DFT results

With DFT-PBEsol, we obtain for trigonal InRaO6I in P312 a calculated band-gap energy of 2.1 eV.
With revM06, we obtain for rhombohedral Mg3CdS3Se in R3m a calculated band-gap energy of 4.7 eV.
Calculations on orthorhombic NiV2Si2 in Immm with PBEsol+DMFT yield a calculated band-gap energy of 0.0 eV.
With DFT-r2SCAN, we obtain for MgCdTe2 in R3m (-1% uniaxial strain along [0001]) a calculated band-gap energy of 1.9 eV.
Calculations on cubic Mg2SiO4 in Fd-3m ((110) plane strained biaxially by +1%) with DFT-HSE06 yield a calculated band-gap energy of 6.8 eV. Measurements on unstrained Mg2SiO4 (forsterite, Pnma) find a band gap of 8.8 eV.
Calculations on tetragonal Ti4C in I41/amd with optB88-vdW yield a calculated band-gap energy of 0.0 eV.
With DFT-HSE06, we obtain for trigonal TlGeP in P3m1 a calculated band-gap energy of 0.0 eV.
Calculations on triclinic Au2InAsTe4 in P1 with evGW0@r²SCAN yield a calculated band-gap energy of 0.7 eV.
With DFT-HSE06, we obtain for rhombohedral HgNa2Cs2Sb2 in R-3m (lattice fixed to that of Cs2Na2HgAs2) a calculated band-gap energy of 1.6 eV.
With DFT (LDA), we obtain for RuCu3Al4 in Cmmm a calculated band-gap energy of 0.0 eV.
With DFT-r2SCAN, we obtain for zinc blende CdTe (+1.6% strain along the [110] axis, no transverse cell relaxation) a calculated band-gap energy of 1.1 eV. Measurements on unstrained CdTe (cubic, F-43m) find a band gap of 1.45 eV.
With DFT-HSE06, we obtain for trigonal ordered MnSe0.125Te0.875 in P3m1 (lattice fixed to that of Zn8SeTe7) a calculated band-gap energy of 1.1 eV.
With DFT-r2SCAN, we obtain for cubic ordered Cs0.5K0.5Br in Fm-3m (lattice fixed to that of RbKBr2) a calculated band-gap energy of 5.2 eV.
Calculations on cubic NbTa3Na4O12 in Im-3m with DFT-r2SCAN yield a calculated band-gap energy of 2.6 eV.
Calculations on scheelite-type VScO4 in I41/a ((110) plane strained biaxially by +1%) with DFT-HSE06 yield a calculated band-gap energy of 3.9 eV. Experimentally, unstrained VScO4 (I41/amd) has an optical gap of 3.49 eV (77 K, lowest band of the luminescence excitation spectrum).
With DFT-HSE06, we obtain for rhombohedral B4N2PAs in R3m (+2.4% strain along the [11-20] axis, no transverse cell relaxation) a calculated band-gap energy of 0.7 eV.